compound	theory	E$_{f}$ [eV per atom]	observed
chalcopyrite InAgTe$_{2}$	r2SCAN+rVV10	-0.33	formation enthalpy = -115 kJ/mol (at 298 K, by electromotive force measurements)